Computed values

PtSb2 in P-3m1, trigonal, (10-10) slab, d_slab = 10.4 Å by PBE+D3(BJ)-ATM+SOC -> work function 4.46 eV
CaPd2Ge2 in I4/mmm, Sr substituting for Ca, 1 in 5 by DFT-r2SCAN -> substitution energy 0.04 eV
VC, (001) slab, ~8 Å thick, outermost V replaced by Ti by DFT-PBEsol -> work function 4.10 eV
CsCaCl3 in Cmmm, Lu substituting for Ca, under -1.5% of biaxial strain in the (110) plane (on the ordered crystal's own axes), 1 in 6 by DFT-PBE -> substitution energy 2.63 eV
Al4W in I4/m, tetragonal, Ta substituting for W, sublattice concentration 1/5 by rSCAN -> density of states within about 0.4 eV of the Fermi level 0.428 states/eV per atom
ordered PbZr0.5Ti0.5O3 in P4mm, tetragonal, Nb substituting for Zr, sublattice concentration 1/4 by DFT-PBE (remark: doubtful) -> net spin moment of the cell 0.000 μB, largest spin moment on one atom 0.000 μB
rutile GeO2 in P4_2/mnm, tetragonal, Al substituting for Ge, sublattice concentration 1/8 by DFT (LDA) -> calculated widest gap near the Fermi level 2.314 eV, calculated gap between filled and empty levels 0.000 eV; vs experimental value: undoped GeO2 (rutile, P42/mnm): band gap = 4.68 eV
2H-WS2 in P6_3/mmc, hexagonal, Fe substituting for W, sublattice concentration 1/8 by DFT-PBE (remark: doubtful: it includes the strain energy of another functional's geometry) -> substitution energy 2.75 eV
Al2AsBi in P3m1, neutral As interstitial, 36-atom cell, from the pure elements by AM05 (remark: doubtful: it includes the strain energy of another functional's geometry) -> defect formation energy 1.05 eV
SrBa2Si6 in C2/m, monoclinic by MACE-MPA-0 (machine-learned potential) (remark: without LO-TO splitting) -> top optical phonon 356 cm-1
In3ScTe4 in I-42m, tetragonal by DFT (LDA) (remark: doubtful: the gap is so narrow that the bands may be crossed or inverted) -> calculated band gap 0.07 eV
MnP-type CoP by DFT-PBEsol -> lattice constant a 4.999 Å, lattice constant b 3.235 Å, lattice constant c 5.465 Å, density 6.756 g/cm³, mean distance to the nearest neighbour 2.177 Å, shortest distance between two atoms 2.177 Å; vs experimental value: a = 5.076, b = 3.281, c = 5.599 Å (diffraction, on the paper's own axes), density = 6.24 g/cm³ (MnP type)
clinopyroxene MgGeO3 in C2/c, monoclinic, (001) slab, d_slab = 5.1 Å by PBE+D3(BJ) -> ionization energy 6.43 eV
Nb4CN3 in P-3m1, trigonal by DFT-PBEsol -> lattice constant a 2.984 Å, lattice constant c 10.94 Å
δ′-Ti2N, (101) slab, d_slab = 11.2 Å by PW91 (remark: doubtful: it includes the strain energy of another functional's geometry) -> surface energy 2.60 J/m2
GeTe, Sb substituting for Ge in a sheet, doped with 25% antimony by DFT-PBEsol -> work function 3.74 eV